Calculated properties

Crystal, Symmetry, experimental value, Functional, Volume [Å³ per atom]
tetragonal ZrSiSb, P4/nmm, -, vdW-DF-cx, 20
hexagonal LiBaSb, P6₃/mmc, "volume = 31.22 Å³/atom (293 K, diffraction)", r2SCAN+rVV10, 32